Simulation summary

Task: estimate the r2SCAN result for CdCN2 in R-3m.
Answer: lattice thermal conductivity along a at 300 K by the Boltzmann equation in r2SCAN 5.53 W/(m K), lattice thermal conductivity along b at 300 K by the Boltzmann equation in r2SCAN 5.53 W/(m K), lattice thermal conductivity along c at 300 K by the Boltzmann equation in r2SCAN 9.19 W/(m K), free path beyond which half of the heat is carried at 300 K by the Boltzmann equation in r2SCAN 31.1 nm, mean lattice thermal conductivity with one isotope of each element at 300 K by the Boltzmann equation in r2SCAN 6.81 W/(m K) and share of the heat-carrying phonons' scattering that is by four-phonon collisions at 300 K by the Boltzmann equation in r2SCAN 23.0 %

When Bi2CaMg2 (P-3m1) is measured, the thermal conductivity is 2.91 W/(m K) (polycrystal, 295 K, less the electrons' part, measured total less Wiedemann-Franz electronic part) and the thermal conductivity is 2.9 W/(m K) (polycrystal, 302 K, less the electrons' part).
Q: What does r2SCAN give for trigonal Bi2CaMg2 in No. 164?
A: The lattice thermal conductivity along a at 300 K by the Boltzmann equation in r2SCAN is 4.65 W/(m K), the lattice thermal conductivity along b at 300 K by the Boltzmann equation in r2SCAN is 4.65 W/(m K), the lattice thermal conductivity along c at 300 K by the Boltzmann equation in r2SCAN is 4.87 W/(m K), the free path beyond which half of the heat is carried at 300 K by the Boltzmann equation in r2SCAN is 64.7 nm, the mean lattice thermal conductivity with one isotope of each element at 300 K by the Boltzmann equation in r2SCAN is 4.76 W/(m K) and the share of the heat-carrying phonons' scattering that is by four-phonon collisions at 300 K by the Boltzmann equation in r2SCAN is 12.1 %.